First-principles data

When KCu3Zr2O6(11-20) surface (space group P63/mcm, #193) is calculated with r2SCAN, the γ_surf is 0.69 J m⁻². We ran r2SCAN on the (100) surface of Gd8AgGa7O24 (space group P21/c) and found that its γ_surf is 1.31 J m⁻². When barium zinc tungstate (space group R-3m, #166) is calculated with r2SCAN+rVV10, the mean atomic volume is 13.8 Å^3/atom. When Ba2ZnWO6 (Fm-3m) is measured, the volume is 13.37 Å³/atom (diffraction). We ran r2SCAN+rVV10 on Cs2In2Al (space group Immm) and found that its bulk modulus B0 is 21 GPa. We ran an independent-particle absorption spectrum (r2SCAN+U, shifted to HSE06's gap) on CoSc2O4 (space group Fd-3m, #227) (gap: HSE06, wavelength: 589, thickness: 500) and found that its calculated energy of the absorption threshold above the fundamental gap is 0.17 eV, its real refractive index (589 nm) is 2.01 and its Δn(589 nm) is 0.001. We ran r2SCAN on Ag5IF4 (space group C2/m, #12) and found that its D_calc is 7.44 g/cc, its energy above the lowest-energy combination of other phases is 10 meV atom⁻¹ and its cohesive energy is 2.89 eV/atom. We ran r2SCAN on CaLu3BiSi3O13 (space group P-3, #147) and found that its bulk modulus B0 is 143 GPa. When cubic spinel Zn2GeO4 (space group Fd-3m) is calculated with r2SCAN, the mean atomic volume is 10.3 Å^3/atom. Experimentally, Zn2GeO4 (R-3) has a volume of 13.41 Å³/atom (diffraction).